Calculated properties

DFT-PBEsol gives Ba2V2O7 in C2/m a cell volume per atom of 18.1 Å³ per atom.

PET-OMat-S (machine-learned potential) predicts that Ga₃In₃Y₂Sb₈ in P3m1, no. 156 has a cell volume per atom of 35.3 Å³ per atom.

MACE-MPA-0 (machine-learned potential) predicts that NiRh₂MgC in P4/mmm, no. 123 has a cell volume per atom of 12.4 Å³ per atom.

DFT (LDA) gives InCu₂Rh in I4̄m2, no. 119 a cell volume per atom of 13.6 Å³ per atom.

DFT (LDA) gives Al₃Ru in Pm3̄n, no. 223 a cell volume per atom of 14.1 Å³ per atom.

hybrid DFT (HSE06) predicts that OsSr₂O₆ in P3̄, no. 147 has a cell volume per atom of 12.8 Å³ per atom.

DFT (LDA) predicts that Heusler TiRu2Sn in Fm-3m has a cell volume per atom of 14.8 Å³ per atom.

r2SCAN+D3(BJ)-ATM gives Bi₂Li₃Cs₃ in R3̄m, no. 166 a cell volume per atom of 40.8 Å³ per atom.

Experimentally, ZnSiO3 (C2/c) at ambient pressure has a volume of 11.05 Å³/atom (diffraction). PET-OMat-S (machine-learned potential) predicts that ZnSiO₃ ilmenite (at 2.5 GPa) has a cell volume per atom of 9.2 Å³ per atom.

r2SCAN+D3(BJ)-ATM predicts that ZnCdMg₂Se₂S₂ in C2, no. 5 has a cell volume per atom of 23.8 Å³ per atom.

MACE-MPA-0 (machine-learned potential) gives Rh₂LaB₂O in I4/mmm, no. 139 a cell volume per atom of 12.7 Å³ per atom.

Hartree-Fock gives Be₃Cd₂S₃Se₂ in R3m, no. 160 a cell volume per atom of 21.0 Å³ per atom.

DFT (LDA) gives Sn3TeSe8 in R-3m a cell volume per atom of 25.5 Å³ per atom.

PET-OMat-S (machine-learned potential) predicts that Au₈CrZr in P4/m, no. 83 has a cell volume per atom of 17.8 Å³ per atom.

DFT-PBEsol predicts that Mo₂Sc₄AsTe in Cmmm, no. 65 has a cell volume per atom of 20.2 Å³ per atom.

In experiments on LaOBr (P4/nmm) at ambient pressure, the volume is 21.31 Å³/atom (diffraction). PET-OMAD-S (machine-learned potential) gives LaOBr in P4/nmm, no. 129 (at 1.5 GPa) a cell volume per atom of 20.9 Å³ per atom.

DFT-PBEsol gives InB₃P₂Sb₂ in P4̄m2, no. 115 a cell volume per atom of 17.7 Å³ per atom.

r2SCAN+D4 gives Ga₇N₂P₅ in R3m, no. 160 a cell volume per atom of 17.4 Å³ per atom.

PET-OMat-S (machine-learned potential) gives CsCl-type CoSi a cell volume per atom of 10.8 Å³ per atom.

In the lab, unstrained TaS2 (Fmm2) shows a volume of 35.06 Å³/atom (diffraction). r2SCAN+rVV10 predicts that 3R-TaS₂ (-2% biaxial strain in the (0001) plane) has a cell volume per atom of 18.9 Å³ per atom.

TM predicts that Be₂SrPAs in I4mm, no. 107 has a cell volume per atom of 17.2 Å³ per atom.

PET-MAD-S 1.6 (machine-learned potential) predicts that PtMo₂Nb in P4/mmm, no. 123 has a cell volume per atom of 16.0 Å³ per atom.

DFT (LDA) gives BiSc₂SbO₈ in Immm, no. 71 a cell volume per atom of 12.1 Å³ per atom.

DFT (r2SCAN) gives InNaRb₂Br₄ in P2/m, no. 10 a cell volume per atom of 36.5 Å³ per atom.